compound & space group & case & lab value & functional & remark & result \\
\hline
NdFeCuSi3 & P-6m2 & - & - & DFT-PBE & - & degree of spin polarisation around E$_{F}$ 78.59 %; maximum local spin moment 2.979 μ_B \\
rhombohedral Cd$_{2}$Hg$_{2}$S$_{3}$Se & R3m & - & - & MACE-MPA-0 (machine-learned potential) & - & Hill shear modulus 14.35 GPa; Hill Young's modulus E$_{H}$ 39.03 GPa; c$_{11}$ 71.17 GPa; c$_{12}$ 35.96 GPa; c$_{13}$ 31.26 GPa; c$_{33}$ 79.13 GPa \\
Mg2CdIn2SiO8 & Cm & - & - & DFT-PBE & doubtful & directionally averaged hole effective mass (harmonic mean) 2.439 m_e \\
trigonal In$_{3}$AlGa$_{2}$Sb$_{6}$ & P31m & - & - & PET-OMat-S (machine-learned potential) & - & average volume per atom 33.3 A^3/atom \\
hexagonal CaCdIn$_{10}$ & P6/mmm & - & - & DFT (LDA) & doubtful & electronic DOS in a window of about ±0.4 eV centered on the Fermi energy 0.415 states/eV per atom \\
orthorhombic Sb$_{3}$N$_{5}$ & Imm2 & - & - & DFT-PBE & doubtful & electronic DOS in a window of about ±0.2 eV centered on the Fermi energy 0.045 states/eV per atom \\
hexagonal MoVS$_{2}$Se$_{2}$ & P$\bar{6}$m2 & +1.5% biaxial (0001) strain at constant perpendicular cell length & - & PBE+D3(BJ) & - & calculated energy gap 0.00 eV \\
CaCu5-type LaNi$_{5}$ & - & - & - & MS2 & - & total magnetic moment per atom 0.32 Bohr magnetons per atom \\
orthorhombic BiSbO$_{4}$ & Cmmm & pressure: 8 GPa & - & WC & - & calculated lowest direct bandgap 1.870 eV \\
PbSc2TiO6 & R32 & - & - & PET-MAD-S 1.6+D3(BJ) (machine-learned potential) & - & average volume per atom 12.6 A^3/atom \\
hexagonal ZrMoS$_{4}$ & P$\bar{6}$m2 & - & - & vdW-DF2 & doubtful & electronic DOS in a window of about ±0.2 eV centered on the Fermi energy 0.124 states/eV per atom \\
vacancy-ordered double perovskite Cs$_{2}$PtI$_{6}$ & - & - & a = 11.158 Å (diffraction) & DFT-PBEsol & - & calculated density 5.652 g/cm3; avg. NN distance r$_{NN}$ 2.968 angstrom; lattice parameter along the a axis 11.28 angstrom; average nearest-neighbor distance at the 6-coordinate Pt site 2.676 angstrom \\
orthorhombic NaLiTa$_{2}$O$_{6}$ & Amm2 & - & - & PBE0@PBE & - & calculated lowest direct bandgap 5.364 eV \\
hexagonal TiMn$_{6}$Al$_{3}$As$_{3}$ & P$\bar{6}$m2 & - & - & DFT-PBEsol & - & electronic DOS in a window of about ±0.4 eV centered on the Fermi energy 0.703 states/eV per atom; degree of spin polarisation around E$_{F}$ 12.10 %; maximum local spin moment 1.987 μ_B \\
WSTe & - & nanosheet & - & DFT-PBE & - & lattice parameter along the a axis 3.373 angstrom; lattice constant b 17.37 angstrom; avg. NN distance r$_{NN}$ 2.517 angstrom; thickness between the outermost atoms 3.855 angstrom \\
rhombohedral CuAgBr$_{2}$ & R3m & -2% [0001] uniaxial strain & - & GFN1-xTB (tight binding) & - & E$_{strain}$ 1.258 meV/atom; uniaxial stress (tension positive) -0.695 GPa \\
tetragonal CsLaMoO$_{5}$ & P4/nmm & pressure: 6 GPa & - & DFT-PBEsol & - & calculated lowest direct bandgap 3.230 eV \\
trigonal Co$_{3}$PdMn$_{2}$ & P3m1 & [0001], [11$\bar{2}$0] shear strain component = +6.75% & - & DFT-r2SCAN & - & electronic DOS in a window of about ±0.2 eV centered on the Fermi energy 0.882 states/eV per atom; degree of spin polarisation around E$_{F}$ -24.24 %; maximum local spin moment 2.267 μ_B \\
orthorhombic ordered Si$_{0.5}$Ge$_{0.5}$O$_{2}$ & Cmmm & - & - & DFT-HSE06 & - & calculated lowest direct bandgap 4.975 eV \\
Ge3ZrHf2O9 & P4/mmm & - & - & DFT (LDA) & without LO-TO splitting & highest-frequency Γ mode without LO–TO splitting 839 cm^-1 \\
tetragonal RuHfSr$_{2}$O$_{6}$ & I4/m & (001)-plane biaxial strain: +2% & - & MACE-MPA-0 (machine-learned potential) & - & average volume per atom 13.6 A^3/atom \\
cubic Zn$_{6}$WO$_{8}$ & Fm$\bar{3}$m & - & - & SevenNet-l3i5 (machine-learned potential) & - & wavenumber of the lowest-lying optical phonon at the Brillouin zone centre (negative if imaginary) 25.58 cm^-1 \\
orthorhombic Sc$_{4}$HfZrO$_{10}$ & Amm2 & -0.5% biaxial strain parallel to (001) & - & DFT-PBEsol & doubtful: the differences between the cells may be largely numerical noise or rounding & conduction-band effective mass 2.27 m_e \\
tetragonal IrPd$_{2}$NiGe$_{2}$ & P$\bar{4}$m2 & -1.6% [001] uniaxial strain & - & PET-MAD-S 1.6 (machine-learned potential) & - & average volume per atom 14.4 A^3/atom \\